DFT results

Task: estimate the N12 result for LiNbO3-type MgTiO3 (R3c).
Answer: static permittivity 23
Measurements on MgTiO3 (R-3) find a static permittivity of 17 (ceramic, at 1 MHz).

Task: estimate the PBEsol result for Mg2CdZnSe4 (Amm2, No. 38).
Answer: volume 26 Å³/atom

Task: estimate the PBEsol result for RbCl2 (C2/m).
Answer: mean distance from the Rb site to its 9 nearest neighbours 3.561 Å

Task: estimate the r2SCAN result for La6Sb3Se2S (C2/m, No. 12) (uniaxial strain ε = -3% along [010]).
Answer: lowest optical phonon at the zone centre (negative if imaginary) 60.03 cm⁻¹

Q: What does PBEsol give for GaAlPSb (R3m)?
A: The mean electron mass is 0.29 m_e.

Task: estimate the HLE17 result for Fr2NaTl3Cl6 (Amm2).
Answer: theoretical band gap 4.3 eV

Task: estimate the PBEsol result for CsClF6 (R-3m, No. 166) (+2% [11-20] uniaxial strain, lateral dimensions fixed).
Answer: lowest optical phonon at the zone centre (negative if imaginary) 31.00 cm⁻¹, mean electronic relative permittivity 2.297 and long-wavelength refractive index (mean over directions) 1.516

Q: What does PBEsol give for CaHfF6 (Fm-3m)?
A: The volume is 19 Å³/atom.

Q: What does r2SCAN give for CuGaAl (I4mm, No. 107)?
A: The energy of formation is 0.0 eV/atom.

Q: What does HSE06 give for FrOsF6 (R-3m, No. 166)?
A: The volume is 21 Å³/atom.

Q: What does HSE06 give for BaNi3O4 (Cmmm)?
A: The largest spin moment on one atom is 1.616 μB.

Task: estimate the TPSS result for AgMnO2 (C2/m) (+2% biaxial strain in the (100) plane) (remark: not the ground state).
Answer: net moment 1.0 μB/atom

Q: What does PBEsol give for Ti3Pt4 (I4/mmm, No. 139)?
A: The bulk modulus is 196 GPa.

Task: estimate the PET-OMAD-S (machine-learned potential) result for ScCuSn (P6_3mc, No. 186) (remark: without LO-TO splitting).
Answer: top optical phonon 245 cm-1

Q: What does GW (G0W0@HSE06) give for C2Cl4S2 (P2_1/c, No. 14)?
A: The theoretical smallest direct gap is 5.924 eV.

Q: What does r2SCAN give for Ca2CuInS4 (I-42m)?
A: The mean electron mass is 0.26 m_e.

Q: What does r2SCAN give for Zr4Ti4Si3Ge (I4mm)?
A: The density of states within about 0.4 eV of the Fermi level is 0.774 states/eV per atom, the highest zone-centre vibration of the computed cell is 353.7 cm⁻¹ and the energy of mixing from ZrTiSi and ZrTiGe in the P4/nmm structure is -0.089 meV/atom.

Q: What does PBEsol give for In4P2AsSb (P3m1, No. 156)?
A: The elastic constant C44 is 21.06 GPa, the Poisson's ratio (Hill average) is 0.307, the Vickers hardness (empirical estimate) is 3.730 GPa, the longitudinal speed of sound in a polycrystal is 4.098 km/s, the transverse speed of sound in a polycrystal is 2.164 km/s and the elastic Debye temperature is 236.5 K.

Q: What does SCAN+rVV10 give for Re4S3Se5 (P3m1, No. 156)?
A: The volume is 20 Å³/atom.

Q: What does LDA give for InGaSeTe (P3m1, No. 156)?
A: The bulk modulus is 30 GPa.

Task: estimate the PBEsol result for InZrAg (P6_3/mmc, No. 194).
Answer: energy of formation -0.3 eV/atom

Task: estimate the r2SCAN result for Ba3V2O8 (R-3m, No. 166) (at 8 GPa).
Answer: lattice constant a 5.595 Å, lattice constant c 21.02 Å, density 5.610 g/cm³, mean distance to the nearest neighbour 1.906 Å, shortest distance from Ba to its first shell of neighbours 2.557 Å and longest distance from Ba to its first shell of neighbours 2.854 Å
In the lab, Ba3V2O8 (R-3m) at ambient pressure shows a density of 5.14 g/cm³. In the lab, Ba3V2O8 (Sr3(PO4)2 type, R-3m) at ambient pressure shows a = 5.762, c = 21.29 Å (single crystal, X-ray diffraction).

Task: estimate the rVV10 result for W3MoSe8 (P-6m2, No. 187) ((0001) plane strained biaxially by +1.2%).
Answer: volume 22 Å³/atom

Task: estimate the rMGGAC result for K2H2SSe (Pm, No. 6).
Answer: mean electron mass 0.47 m_e

Task: estimate the PBEsol result for InGa4P3As2 (R3m, No. 160) (at 1.5 GPa).
Answer: volume 22 Å³/atom

Task: estimate the HSE06 result for Ga3AlP2Sb2 (Cmm2, No. 35) (uniaxial strain ε = +4.5% along [001]).
Answer: lattice constant a 8.092 Å, lattice constant b 8.095 Å, lattice constant c 6.087 Å, density 4.511 g/cm³, mean distance to the nearest neighbour 2.485 Å and shortest distance from P to its first shell of neighbours 2.432 Å

Q: What does r2SCAN give for CaPdIn5 (P4/mmm, No. 123)?
A: The volume is 24 Å³/atom.

Task: estimate the HSE06 result for MgTiN2 (I4_1/amd, No. 141).
Answer: energy of formation -1.4 eV/atom

Task: estimate the LDA+U result for BaZnO2 (R-3m, No. 166).
Answer: volume 21 Å³/atom
Experimentally, BaZnO2 (P3121) has a volume of 16.84 Å³/atom (diffraction).

Q: What does PBEsol give for TiPtNi2 (Cmcm, No. 63)?
A: The lowest optical phonon at the zone centre (negative if imaginary) is 100.7 cm⁻¹.

Task: estimate the r2SCAN+D3(BJ)-ATM result for Cs2GeS3 (C2/m, No. 12) (remark: doubtful: it includes the strain energy of another functional's geometry).
Answer: energy of formation -1.2 eV/atom

Task: estimate the PBEsol result for Mg3Cd2 (C2/m, No. 12) (remark: doubtful: it relaxed to a cell whose proportions differ from the given one's by over 8%).
Answer: volume 22 Å³/atom